With rigid-ion Morse (force field), we obtain for the calcium zinc oxide Ca4ZnO5 (I4/mmm) (remark: without LO-TO splitting) a highest-frequency Γ mode without LO–TO splitting of 698 cm^-1.
With PET-OMat-S (machine-learned potential), we obtain for Cd4SeTe3 (Cm) a V/N of 34.7 Å³/atom.
Calculations on h-BN-type magnesia (at p = 12 GPa) with DFT (LDA) yield a calculated energy band gap of 3.85 eV. In experiments on MgO (phase not stated) at ambient pressure, the band gap is 7.8 eV (bulk value, approximate).
Calculations on ReSSe (P-3m1) with PBE+D3(BJ) yield an E_form of -0.26 eV atom⁻¹.
Calculations on the cadmium magnesium zinc sulfide Cd2MgZnS4 (P2221) with DFT (PBEsol) yield a conduction-band effective mass of 0.17 m0.
With DFT (LDA), we obtain for PdIn (Pm-3m) a bulk modulus B of 155 GPa.
With PBEsol+D3, we obtain for Cu2SBr2 (Pmmm) a density of states N(E) averaged over approximately EF ± 0.2 eV of 0.917 states/eV per atom.
With DFT (r2SCAN), we obtain for BaMg2PAs (P4mm) a V/N of 28.9 Å³/atom.
With DFT (PBE), we obtain for In2CS (R-3m) a calculated energy band gap of 0.00 eV.
Calculations on hexagonal gallium(III) nitride with DFT (LDA) yield an E_form of -0.79 eV atom⁻¹. Measurements on it find a formation enthalpy of -100 kJ/mol.
With DFT (LDA), we obtain for Ba2CuMoSe6 (I4/m) (remark: doubtful: it includes the strain energy of another functional's geometry) an E_form of -0.88 eV atom⁻¹.
Calculations on the zirconium cobalt boride ZrCo3B2 (P6/mmm) (uniaxial [11-20] strain of +2%) with DFT (PBE) (remark: doubtful) yield a total energy per atom referenced to zero strain of 3.316 meV atom⁻¹.
With PET-OMat-S (machine-learned potential), we obtain for the Cd-Bi compound Cd2Bi (P6/mmm) a V/N of 26.9 Å³/atom.
Calculations on the titanium molybdenum nitride TiMoN2 (P-3m1) ((0001) biaxial strain, ε∥ = +1.5%, ε⊥ = 0) with DFT (LDA) (remark: doubtful) yield a density of states N(E) averaged over approximately EF ± 0.2 eV of 0.293 states/eV per atom.
With MACE-MPA-0 (machine-learned potential), we obtain for CaGeCO (P3m1) an E_form of -0.28 eV atom⁻¹.
With DFT (PBEsol), we obtain for the Pd-Pt-Sn compound PdPtSn8 (C222) a V/N of 23.5 Å³/atom.
With DFT (PBEsol), we obtain for the lithium barium phosphide LiBaP (P-6m2) (fixed LiBaAs cell) a lowest Γ-point phonon frequency excluding acoustic modes (imaginary reported as negative) of 83.12 cm^-1.
Calculations on copper tantalum selenide (P-43m) (fixed Cu3TaS4 cell) with DFT (PBE) (remark: without LO-TO splitting) yield a highest-frequency Γ mode without LO–TO splitting of 277 cm^-1.
Calculations on rocksalt lithium chloride (Fm-3m) (uniaxial [111] strain of -2%) with BLYP yield a total energy per atom referenced to zero strain of 1.444 meV atom⁻¹ and a uniaxial stress σ (positive in tension) of -1.156 GPa.
Calculations on AlB2N2P (P3m1) with r2SCAN+D4 yield a V/N of 9.1 Å³/atom.
With SevenNet-l3i5 (machine-learned potential), we obtain for CaHfO2S (P4/mmm) (at p = 9 GPa) (remark: without LO-TO splitting) a highest-frequency Γ mode without LO–TO splitting of 567 cm^-1.
With DFT (PBEsol), we obtain for zinc metastannate (C2/m) (uniaxial [010] strain of +1.2%) a total energy per atom referenced to zero strain of 1.188 meV atom⁻¹ and a uniaxial stress σ (positive in tension) of 2.612 GPa.
With PBE+D4, we obtain for the calcium cadmium zinc oxide CaCd2ZnO4 (Pm) a conduction-band effective mass of 0.18 m0.
Calculations on PtSSe (P3m1) (P3m1 ordering, 25% unlike pairs) with PBE+D3(BJ) yield a V/N of 18.5 Å³/atom.
Calculations on the Rh-Al compound RhAl3 (R-3m) with DFT (r2SCAN) yield a V/N of 15.0 Å³/atom.
With DFT (PBE), we obtain for low quartz (silicon dioxide) (biaxially strained by -0.5% in the (0001) plane) a lowest Γ-point phonon frequency excluding acoustic modes (imaginary reported as negative) of 112.5 cm^-1, an average electronic part of the relative permittivity of 2.429, an isotropically averaged refractive index n(λ → ∞) of 1.559 and an extraordinary minus ordinary refractive index of 0.010. Experimentally, unstrained SiO2 (quartz, P3121) has a refractive index of 1.553 (at 589.3 nm, 293 K) and a size of the birefringence of 0.009 (approximate value). Experimentally, unstrained SiO2 (α-quartz, P3121) has an electronic permittivity of 2.4.
Calculations on the indium copper oxide InCuO (Aem2) with DFT (PBEsol) yield a density of states N(E) averaged over approximately EF ± 0.4 eV of 0.203 states/eV per atom.
With PBE+U, we obtain for BaMnSe2O7 (Ama2) an E_form of -1.79 eV atom⁻¹.
Calculations on In2AlAsSb2 (Imm2) (+3.6% biaxial strain in the (100) plane, other dimensions held) with PBE+D4 yield a calculated energy band gap of 0.00 eV.
Calculations on the cesium yttrium bromide Cs3YBr6 (Fm-3m) (at p = 6 GPa) with DFT (r2SCAN) yield a V/N of 37.0 Å³/atom.
Calculations on the zirconium niobium tantalum silicide ZrNb2TaSi8 (C222) (biaxially strained by +2.4% in the (001) plane) with DFT (r2SCAN) yield an a of 4.979 Å, a b-axis length of 8.930 Å, a unit-cell parameter c of 8.400 Å, a density of 6.071 g/cm³, a mean NN distance of 2.604 Å and a minimum distance from Zr to its nearest neighbors of 2.685 Å.
With DFT (LDA), we obtain for the scandium indium nitride Sc3InN4 (Pm-3m) a V/N of 11.3 Å³/atom.